Calculated properties

crystal; symmetry; system; experiment; theory; remark; result
layered LiMoO2; R-3m, rhombohedral; under an applied pressure of 6 GPa; -; HSE06; -; atomic volume 9 Å³ per atom
HfSn2PtS8; C2/m; +1.5% biaxial strain in the (100) plane; -; PBEsol; -; lowest q = 0 optical phonon frequency ν_opt (minus sign if imaginary) -63.81 cm^-1
hexagonal ZrPdP; P-62m, hexagonal; -; -; PBEsol; -; atomic volume 16 Å³ per atom
cubic Mo; Im-3m, cubic; biaxially strained by -0.8% in the (110) plane; unstrained Mo (Im-3m): electron–phonon coupling constant = 0.41 (by McMillan's formula, inverted McMillan formula from Tc and the Debye temperature); PBEsol; -; "electron-phonon coupling strength λ 0.424; conduction-electron mean free path at 300 K 12.98 nm"
tetragonal ZnHfBi; P4/nmm, tetragonal; -; -; HISS; without LO-TO splitting; highest phonon wavenumber at q = 0 (without LO–TO splitting) 181 cm^-1
Al2Se2Te; I41md; -1.5% uniaxial strain along [100]; -; HSE06; -; calculated band gap 3.3 eV
orthorhombic TaPtSi; Pnma, orthorhombic; -; -; PBEsol; without LO-TO splitting; highest phonon wavenumber at q = 0 (without LO–TO splitting) 434 cm^-1
rhombohedral ordered Ta0.2Nb0.8; R-3m, rhombohedral; -; -; HSE06; -; DOS within ~0.2 eV of E_F 1.125 states/eV per atom
orthorhombic GeO2; Cmc21, orthorhombic; -; GeO2 (P42/mnm): volume = 9.21 Å³/atom (diffraction); rVV10; -; atomic volume 11 Å³ per atom
anti-Ruddlesden–Popper Ca4As2O; I4/mmm, tetragonal; -; -; LDA; -; atomic volume 21 Å³ per atom
monoclinic Zr2RuGe; P21/m, monoclinic; lattice parameters set to Zr2CoGe values; -; HSEsol; -; DOS within ~0.2 eV of E_F 0.462 states/eV per atom
trigonal SrPbCu2P2; P-3m1, trigonal; -; -; r²SCAN; -; atomic volume 20 Å³ per atom
tetragonal Cu2HgTiS4; I-42m, tetragonal; -; -; HSE06; -; calculated band gap 1.3 eV
tetragonal BaAg2F8; I422, tetragonal; -; -; SevenNet-l3i5 (machine-learned potential); without LO-TO splitting; highest phonon wavenumber at q = 0 (without LO–TO splitting) 532 cm^-1
Sr2ZnPAs; Cmc21; -; -; PBEsol; -; K_0 50 GPa
rhombohedral MgSc2N; R-3m, rhombohedral; -; -; MACE-MPA-0 (machine-learned potential); without LO-TO splitting; highest phonon wavenumber at q = 0 (without LO–TO splitting) 389 cm^-1
AgIrZn2; I-4m2; -; -; PET-OMat-S (machine-learned potential); -; lowest q = 0 optical phonon frequency ν_opt (minus sign if imaginary) 91.54 cm^-1
hexagonal BaNi3Ag2; P6/mmm, hexagonal; -; -; MACE-MPA-0 (machine-learned potential); -; "G_H 32.37 GPa; Young's modulus (Voigt–Reuss–Hill average) 85.03 GPa; c11 108.0 GPa; c12 55.52 GPa; c13 52.46 GPa; c33 154.6 GPa"
tetragonal Sr2HfS4; I4/mmm, tetragonal; -; -; AM05; without LO-TO splitting; highest phonon wavenumber at q = 0 (without LO–TO splitting) 393 cm^-1
tetragonal MnGa2S4; I-4, tetragonal; biaxially strained by -1.5% in the (001) plane; -; r2SCAN+rVV10; -; net magnetic moment μ 0.7 μB/atom
monoclinic Te4O4Se3S; Cm, monoclinic; -; -; rVV10; -; atomic volume 21 Å³ per atom
trigonal Ti2V4CN5; P3m1, trigonal; -; -; PET-OMat-S (machine-learned potential); -; heat of formation -1.1 eV/atom
Mo3PtS7Te; P3m1; -; -; HSE06+D3(BJ); -; atomic volume 18 Å³ per atom
orthorhombic Mg2GeO4; Cmc21, orthorhombic; -; Mg2GeO4 (orthorhombic, Pnma): density = 4.02 g/cm³; r²SCAN; -; "D_calc 4.689 g cm⁻³; avg. NN distance r_NN 1.925 Å; a 2.858 Å; unit-cell parameter b 9.587 Å; c 9.578 Å; mean distance d_avg of the 6 nearest atoms from the Ge site 1.919 Å"